We ran HSE06+D3(BJ) on C6H14P4O4Te2 (space group P-1, triclinic) (+2.4% biaxial strain in the (001) plane) and found that its calculated E_g^dir is 1.298 eV and its hole effective mass m_h* harmonically averaged over directions is 2.253 m_e.
We ran PET-OMat-S (machine-learned potential) on TaW2Cu (space group Fm-3m, cubic) and found that its volume is 15.8 Å3/atom.
We ran HSE06+BSE on BaTaSbO6 (space group P312, trigonal) and found that its binding energy of the first direct exciton is 0.841 eV, its spectral reflectance at 589 nm is 11.25 % and its refractive index at 589 nm is 2.010.
We ran r2SCAN+D3(BJ) on ReMoVSe5Te (space group Cm, monoclinic) (+5.4% shear strain between [010] and [100]) and found that its calculated E_g^dir is 0.930 eV.
We ran rev-vdW-DF2 on hexachlorobenzene (C6Cl6) (remark: doubtful: the pseudopotential, basis or grid may have caused an error) and found that its calculated E_g^dir is 3.580 eV.
We ran HISS on Fe2RuB3 (space group R32) and found that its volume is 8.4 Å3/atom.
We ran rev-vdW-DF2 on β-TeO2 (at 8 GPa) and found that its volume is 13.4 Å3/atom. Experimentally, TeO2 (Pbca) at ambient pressure has a volume of 15.36 Å³/atom (diffraction).
We ran DFT (PBEsol) on HgZn7S7Se (space group P3m1) and found that its E_form is -0.70 eV atom⁻¹.
When Li3NiO2 (space group P42/mnm) is calculated with mBEEF, the calculated electronic band gap is 1.18 eV.
We ran MS-PBEl on TiCoNiAl (space group P4222, tetragonal) and found that its E_form is -0.53 eV atom⁻¹.
We ran r2SCAN meta-GGA on TaCo2 (space group Fd-3m, cubic) (remark: doubtful; without LO-TO splitting) and found that its highest optical phonon frequency at Γ is 379 cm-1.
We ran SevenNet-0 (machine-learned potential) on La2Pt5Si2 (space group P4/mmm, tetragonal) and found that its G_VRH is 27.35 GPa, its VRH-averaged elastic modulus E is 76.76 GPa, its C11 is 157.2 GPa, its C12 is 103.1 GPa, its C13 is 124.8 GPa and its C33 is 192.0 GPa.
We ran optB86b-vdW on BiTe (space group P63/mmc, hexagonal) (remark: doubtful: it includes the strain energy of another functional's geometry) and found that its E_form is -0.03 eV atom⁻¹. When BiTe (P-3m1) is measured, the formation enthalpy is -34 kJ/mol (298 K, EMF of concentration cells).
When Xe (space group P63/mmc) is calculated with DFT-LDA, the volume is 49.3 Å3/atom.
When C8H6BrN3O2 (space group P-1, triclinic) is calculated with r2SCAN+D3(BJ) (remark: without LO-TO splitting), the highest optical phonon frequency at Γ is 3195 cm-1.
We ran r2SCAN+rVV10 on VSn2PtS8 (space group P-3m1, trigonal) (spins alternating (10-10) planes) and found that its DOS within ~0.4 eV of E_F is 0.293 states/eV per atom, its largest on-site spin moment is 1.163 μ_B and its ΔE with respect to the FM-initialized state is 61.87 meV per V atom.
When TiSn3S8 (space group R-3m, rhombohedral) (-1% biaxial strain in the (11-20) plane) is calculated with r2SCAN meta-GGA, the strain perpendicular to the (11-20) plane is 0.593 %.
We ran SOGGA on Y4AgAuZn2 (space group Pmm2, orthorhombic) and found that its DOS within ~0.2 eV of E_F is 0.750 states/eV per atom.
We ran PET-OMat-S (machine-learned potential) on CaLa5S8 (space group I-4, tetragonal) and found that its E_form is -2.18 eV atom⁻¹.
When In4AlP3As2 (space group Imm2, orthorhombic) is calculated with r2SCAN meta-GGA, the crystal density is 4.738 g/cc, the average nearest-neighbor distance is 2.502 Å, the lattice constant a is 4.162 Å, the cell length b is 20.89 Å, the lattice constant c is 5.876 Å and the average distance from the In site to its 4 nearest neighbors is 2.591 Å.
When SrCaMg4Al4N8 (space group P1, triclinic) is calculated with DD-RSH-CAM, the calculated E_g^dir is 4.035 eV.
When HfFe2In (space group P4/mmm, tetragonal) is calculated with WC, the DOS within ~0.2 eV of E_F is 1.020 states/eV per atom, the mean Fermi velocity ⟨v_F⟩ is 1.723 10⁵ m/s, the DOS spin polarization near E_F is -75.52 % and the largest on-site spin moment is 0.681 μ_B.
When GdIn2 (space group P6/mmm) is calculated with DFT (PBEsol), the lattice constant a is 4.951 Å, the lattice constant c is 3.495 Å, the crystal density is 8.660 g/cc and the average nearest-neighbor distance is 3.022 Å.
When SrGa2AsPO7 (space group R3, rhombohedral) is calculated with HSE06 hybrid DFT, the crystal density is 3.842 g/cc, the average nearest-neighbor distance is 1.788 Å, the lattice constant a is 5.200 Å, the lattice constant c is 24.64 Å and the average distance from the Sr site to its 6 nearest neighbors is 2.619 Å.